Q: What does HSE06@PBE give for TaSbO5 (I4mm, tetragonal) (under 9 GPa)?
A: The calculated energy gap is 3.88 eV.

Task: estimate the PBEsol result for a 2D slab of GaI3 (at the lattice parameters of InI3).
Answer: ionization potential 6.12 eV

Task: estimate the SevenNet-l3i5 (machine-learned potential) result for ScYGaN3 (Cm).
Answer: ΔEf -1.17 eV/atom

Q: What does r2SCAN+D3(BJ) give for Te (Pm-3m, cubic) (initial structure: R-3m)?
A: The electronic density of states near the Fermi level (within about 0.4 eV) is 0.551 states/eV per atom and the energy per atom referenced to the Pm-3m structure is 0.00 meV per atom.

Task: estimate the revPBE result for WPdGe2 (P21, monoclinic) (remark: doubtful: it includes the strain energy of another functional's geometry).
Answer: ΔEf -0.05 eV/atom

Q: What does optB88-vdW give for Nb2O5 (P21/m, monoclinic) (uniaxially strained by +2.4% along [100])?
A: The calculated energy gap is 2.67 eV.
As measured, unstrained Nb2O5 (orthorhombic, Pbam) has a band gap of 3.5 eV.

Task: estimate the r2SCAN result for LiIrGa2 (Fm-3m).
Answer: cell volume per atom 13.7 A^3/atom
Experimentally, it has a volume of 13.53 Å³/atom (diffraction).

Task: estimate the PBEsol result for SnPbGe2 (Pmm2).
Answer: volumetric mass density 8.190 g/cm^3, average nearest-neighbor distance ⟨dNN⟩ 2.837 Å, lattice constant a 5.446 Å, b-axis lattice constant 5.573 Å, unit-cell parameter c 3.147 Å and average Pb-site bond length (6 nearest neighbors) 3.049 Å

Task: estimate the PBE result for TiZr2SiO8 (Cmm2, orthorhombic) (remark: without LO-TO splitting).
Answer: ω_max(Γ) 789 1/cm

Q: What does PET-OMat-S (machine-learned potential) give for HgPb2Sn (Cm) (at 1.5 GPa) (remark: doubtful)?
A: The cell volume per atom is 28.6 A^3/atom.

Task: estimate the optB86b-vdW result for W3Ge2Si4 (Cm, monoclinic) (under biaxial strain of +0.75% in the (100) plane) (remark: doubtful).
Answer: electronic density of states near the Fermi level (within about 0.2 eV) 0.121 states/eV per atom

Task: estimate the PBE result for ordered Ga0.5Al0.5P (R3m, rhombohedral) (under biaxial strain of -1.5% in the (0001) plane).
Answer: strain perpendicular to the (0001) plane 0.532 %